Simulation summary

[PET-OMat-S (machine-learned potential)] ordered PdTeSe0.5S0.5 [Pm] (remark: without LO-TO splitting): highest-frequency Γ mode without LO–TO splitting = 232 cm^-1
[GGA-PBEsol] La2Y2O4TeSe [Amm2], (001) plane strained biaxially by -1% (remark: without LO-TO splitting): highest-frequency Γ mode without LO–TO splitting = 584 cm^-1
[PET-MAD-S 1.6 (machine-learned potential)] Na2InScS4 [P-3m1] (remark: without LO-TO splitting): highest-frequency Γ mode without LO–TO splitting = 360 cm^-1
[PET-OMat-S (machine-learned potential)] HfTi2 [P6/mmm], constrained to the HfZr2 lattice (remark: without LO-TO splitting): highest-frequency Γ mode without LO–TO splitting = 125 cm^-1
[GGA-PBEsol] AuCu2AsTe4 [I-42m], on the lattice of AgCu2AsTe4 (remark: without LO-TO splitting): highest-frequency Γ mode without LO–TO splitting = 190 cm^-1
[WC] Cs2InBiCl6 [Fm-3m] (remark: without LO-TO splitting): highest-frequency Γ mode without LO–TO splitting = 238 cm^-1
[r²SCAN] ZnLa2 [Cmcm] (remark: without LO-TO splitting): highest-frequency Γ mode without LO–TO splitting = 122 cm^-1
[r²SCAN] L12 TiCo3, (110) plane strained biaxially by +2.4% (remark: doubtful; without LO-TO splitting): highest-frequency Γ mode without LO–TO splitting = 290 cm^-1
[r2SCAN+D3(BJ)] 3R-niobium(IV) selenide, (0001) plane strained biaxially by +0.5% (remark: without LO-TO splitting): highest-frequency Γ mode without LO–TO splitting = 282 cm^-1
[HSE06] Ag2AsGaO4 [P-3m1] (remark: without LO-TO splitting): highest-frequency Γ mode without LO–TO splitting = 668 cm^-1
[GGA-PBEsol] ordered MnS0.5Te0.5 [Pmn2_1], 1.5 GPa (remark: without LO-TO splitting): highest-frequency Γ mode without LO–TO splitting = 317 cm^-1
[HSE06] LiIn2BiI6 [R3] (remark: without LO-TO splitting): highest-frequency Γ mode without LO–TO splitting = 163 cm^-1
[MACE-MPA-0 (machine-learned potential)] Co2CuAl5 [Pm] (remark: without LO-TO splitting): highest-frequency Γ mode without LO–TO splitting = 426 cm^-1
[PET-OMat-S (machine-learned potential)] nickel(II) stannate [R-3], ε_[11-20] = -1.5%, uniaxial (remark: without LO-TO splitting): highest-frequency Γ mode without LO–TO splitting = 602 cm^-1
[SevenNet-l3i5 (machine-learned potential)] Y3Mg2Al [P4/mmm] (remark: without LO-TO splitting): highest-frequency Γ mode without LO–TO splitting = 241 cm^-1
[PET-OMat-S (machine-learned potential)] BaSrCa2Cu [P4/mmm] (remark: without LO-TO splitting): highest-frequency Γ mode without LO–TO splitting = 177 cm^-1
[GGA-PBEsol] Y3Sc3PtSi2 [P-62m] (remark: without LO-TO splitting): highest-frequency Γ mode without LO–TO splitting = 263 cm^-1
[r2SCAN+D3(BJ)] hafnium(IV) sulfide [R-3m] (remark: without LO-TO splitting): highest-frequency Γ mode without LO–TO splitting = 336 cm^-1 [lab value: HfS2 (P-3m1): highest zone-centre phonon = 336 cm⁻¹ (single crystal, Raman scattering)]
[PET-OMat-S (machine-learned potential)] CsLaIn2Br6 [R3] (remark: without LO-TO splitting): highest-frequency Γ mode without LO–TO splitting = 143 cm^-1
[GGA-PBEsol] ordered Mg0.4Hg0.2Zn0.4Se [R3m], ε_[11-20] = +2%, uniaxial (remark: without LO-TO splitting): highest-frequency Γ mode without LO–TO splitting = 316 cm^-1
[MACE-MPA-0 (machine-learned potential)] Ag2CoSn [P6_3/mmc] (remark: without LO-TO splitting): highest-frequency Γ mode without LO–TO splitting = 190 cm^-1
[GGA-PBEsol] Rh5Ni [P4/mmm], ε_[001] = -1%, uniaxial (remark: without LO-TO splitting): highest-frequency Γ mode without LO–TO splitting = 264 cm^-1
[GGA-PBEsol] CdSbS2Br [C2/m] (remark: without LO-TO splitting): highest-frequency Γ mode without LO–TO splitting = 309 cm^-1
[GGA-PBEsol] B2 ScRh [Pm-3m] (remark: without LO-TO splitting): highest-frequency Γ mode without LO–TO splitting = 198 cm^-1